Calculated properties

TaSi2 (space group I4/mmm) by r2SCAN => volume 15 Å³ per atom; vs observed: TaSi2 (P6422): volume = 14.47 Å³/atom (diffraction)
K$_2$SeBr$_6$ (space group Fm$\bar{3}$m) by r2SCAN => volume 32 Å³ per atom; vs observed: volume = 30.91 Å³/atom (diffraction)
Pt$_3$NiAl$_4$ (space group R3) by MACE-MPA-0 (machine-learned potential) => volume 14 Å³ per atom
Cs$_2$MoHgF$_6$ (space group Fm$\bar{3}$m) by MACE-MPA-0 (machine-learned potential) => volume 26 Å³ per atom